Calculated properties

Q: What does r²SCAN give for calcite-type iron(III) borate (remark: not the ground state)?
A: The net magnetization is 1.00 μB per atom.

Task: estimate the AM05 result for La5YO9 (P3m1, #156) (remark: doubtful).
Answer: harmonic mean of the directional hole effective masses 2.916 m₀

Task: estimate the r²SCAN result for Nb2W3C2N3 (P-6m2, #187) (biaxial ε_∥ = -2%, (0001) plane).
Answer: unit cell dimension a 2.873 Å, length of lattice vector c 14.45 Å, mass density 12.91 g cm⁻³, mean nearest-neighbor separation 2.166 Å, smallest first-neighbour distance of nitrogen 2.167 Å and first-shell N bond distance (max.) 2.222 Å

Task: estimate the MACE-MPA-0+D3(BJ) (machine-learned potential) result for LiInSn2O6 (Pmm2, #25) ((001)-plane biaxial strain: -1.5%, cell clamped out of plane).
Answer: total energy per atom referenced to zero strain 5.283 meV atom⁻¹ and mean in-plane stress σ_∥ (positive = tensile) -4.210 GPa

Q: What does GLLB-SC give for PbCdSSe (P3m1)?
A: The average electron effective mass is 0.24 m₀.

Task: estimate the r²SCAN result for rutile-type nickel difluoride ((001)-plane biaxial strain: +1.6%, cell clamped out of plane).
Answer: largest on-site spin moment 1.713 μ_B, total energy per atom referenced to zero strain 4.548 meV atom⁻¹ and mean in-plane stress σ_∥ (positive = tensile) 3.964 GPa
Experiment gives unstrained NiF2 (rutile, P42/mnm) an ordered moment of 2 μB (for Ni).

Task: estimate the LDA result for silver aluminum ditelluride (R-3m, #166) (in the AuAlTe2 lattice).
Answer: average DOS within approximately ±0.2 eV of the Fermi level 0.348 states/eV per atom and average electron speed at the Fermi level 5.535 10⁵ m/s

Task: estimate the r²SCAN result for Ta3W4Ag (Pm, #6).
Answer: computed E_g 0.00 eV

Q: What does GGA-PBE give for η-carbide Mo4Ni2C?
A: The computed k-mesh bandgap (can be wider than the actual bandgap, values under 0.1 eV given as 0) is 0.00 eV.

Q: What does GGA-PBEsol give for InScO3 (P63/mmc, #194)?
A: The static dielectric constant ε_0 is 16.2.

Task: estimate the GGA-PBEsol result for HfZrW2Nb2 (Imm2).
Answer: average DOS within approximately ±0.2 eV of the Fermi level 0.903 states/eV per atom

Q: What does r²SCAN give for B4NPAs2 (R3m, #160)?
A: The mass density is 4.364 g cm⁻³, the mean nearest-neighbor separation is 1.861 Å, the unit cell dimension a is 3.186 Å, the length of lattice vector c is 30.91 Å and the average distance from the B site to its first coordination shell is 1.934 Å.

Task: estimate the GGA-PBE result for HfSi2O6 (C222, #21) (+2% strain along [010], no Poisson relaxation) (remark: doubtful).
Answer: harmonic mean of the directional hole effective masses 2.058 m₀

Task: estimate the GGA-PBE result for LiBeAs (P4/nmm, #129) (biaxial ε_∥ = +1.5%, (110) plane).
Answer: strain along the (110) plane normal -1.444 %

Q: What does r²SCAN give for cubic potassium bromoplatinate (Fm-3m, #225)?
A: The unit cell dimension a is 10.37 Å, the mass density is 4.485 g cm⁻³, the mean nearest-neighbor separation is 2.747 Å, the smallest first-neighbour distance of platinum is 2.483 Å and the first-shell Pt bond distance (max.) is 2.483 Å.
Experimentally, it has a = 10.293 Å (experimental value quoted from Wruk et al.) and a density of 4.57 g/cm³ (J1_1 type, X-ray density).

Q: What does GGA-PBEsol give for InGaAl4N6 (P3m1) (at 10 GPa)?
A: The average electron effective mass is 0.35 m₀.

Q: What does MACE-MPA-0 (machine-learned potential) give for a two-dimensional (2D) nanosheet of TiSnS4?
A: The frequency of the lowest Γ-point optical mode (negative values denote imaginary frequencies) is -128.2 cm^-1.

Q: What does LDA give for CaZrP2 (R-3m, #166)?
A: The average DOS within approximately ±0.2 eV of the Fermi level is 0.164 states/eV per atom and the average electron speed at the Fermi level is 6.202 10⁵ m/s.

Q: What does GGA-PBE give for Pd5Mg3 (Pbam, #55)?
A: The computed E_g is 0.00 eV.

Task: estimate the r²SCAN result for RuBC (P-6m2, #187).
Answer: net magnetization 0.48 μB per atom

Task: estimate the GGA-PBEsol result for Zr4CAs4 (I4/mmm) (-2.4% biaxial strain in the (001) plane) (remark: doubtful).
Answer: total energy per atom referenced to zero strain 10.08 meV atom⁻¹

Q: What does PET-MAD-S 1.6 (machine-learned potential) give for Zr3Si3N8 (R-3m)?
A: The heat of formation is -1.15 eV per atom.

Q: What does rev-vdW-DF2 give for GeBi2Sb2Te7 (P-3m1, #164) (biaxial ε_∥ = +3%, (0001) plane)?
A: The average volume per atom is 33.5 Å3/atom.

Task: estimate the PET-OMat-S+D3(BJ) (machine-learned potential) result for BiSbSeTe2 (R3m, #160) ((0001)-plane biaxial strain: +3.6%, cell clamped out of plane).
Answer: total energy per atom referenced to zero strain 23.88 meV atom⁻¹ and mean in-plane stress σ_∥ (positive = tensile) 3.175 GPa